1. Mn₅O₆(TeO₃)₂ (#2): r²SCAN+U+rVV10 volume 12.8 Å³ per atom
2. Mo₃AsTe₃ (#148), treated as non-magnetic: r²SCAN volume 25.1 Å³ per atom
3. NdAgTe2 (P-421m): r²SCAN+rVV10 volume 31.3 Å³ per atom
4. CsRbBa2Hf2Ta2O12 (Cmcm): r²SCAN volume 14.8 Å³ per atom
5. Nb₂O₅ (niobium(V) oxide) (#14): r²SCAN volume 12.5 Å³ per atom; vs experiment: Nb2O5 (C2/c): volume 11.91 Å³/atom (diffraction)
6. PdGeO₃ (#51): r²SCAN volume 13.0 Å³ per atom
7. Ca4Sn3Te7 (I4/mmm): r²SCAN+rVV10 volume 32.0 Å³ per atom
8. Ti₂SbTe₂ (#194): r²SCAN+rVV10 volume 25.3 Å³ per atom
9. La₅IrS₄ (#87): r²SCAN volume 26.2 Å³ per atom
10. In₂SbTe (#160): r²SCAN+rVV10 volume 34.8 Å³ per atom
11. FeGaAlSe₄ (#16): r²SCAN volume 24.2 Å³ per atom
12. ZnOsO4 (Cmmm): r²SCAN volume 10.8 Å³ per atom
13. Pb₁₃Bi₁₀Te₁₅ (#8): r²SCAN+rVV10 volume 34.4 Å³ per atom
14. Ir₃Te₆S₂ (#148): r²SCAN volume 22.6 Å³ per atom
15. Fe₂TcIn (#129): r²SCAN volume 15.0 Å³ per atom
16. ErCu₄Ag (#216): r²SCAN volume 14.5 Å³ per atom
17. Mg₄InSbTe₄ (#36): HSE06 volume 34.3 Å³ per atom
18. ScGeO₃ (#162): r²SCAN volume 14.0 Å³ per atom
19. Tm₂Hf₂O₇ (thulium hafnate) (#40): r²SCAN volume 12.5 Å³ per atom
20. Ni₃HgN (#221): r²SCAN volume 11.3 Å³ per atom
21. Zr₅AgHg₂ (#132): r²SCAN volume 21.1 Å³ per atom
22. BaPaTaO6 (P312): r²SCAN volume 17.2 Å³ per atom
23. SiC (silicon carbide) (#6): r²SCAN volume 10.5 Å³ per atom; vs experiment: SiC (24-layer polytype, R3m): volume 10.37 Å³/atom (diffraction)
24. WCrSn (P4/nmm): r²SCAN volume 18.6 Å³ per atom
25. ordered Zr₃Ge₀.₅Si₀.₅ (#81): r²SCAN volume 20.9 Å³ per atom
26. Cs₂MgS₃ (#2): r²SCAN+rVV10 volume 31.9 Å³ per atom
27. CuCoVO4 (Cmcm): r²SCAN+U volume 11.0 Å³ per atom
28. SrPr₁₁MgBr₃₅ (#6): r²SCAN+rVV10 volume 30.3 Å³ per atom
29. Co₂NiGe₃ (#62): r²SCAN volume 13.1 Å³ per atom
30. Ag₂CoO₂ (#166): r²SCAN+U+rVV10 volume 11.5 Å³ per atom
31. CsCu6P2 (P4/mmm): r²SCAN volume 17.9 Å³ per atom
32. RbLa₂InO₅ (#62): r²SCAN volume 16.9 Å³ per atom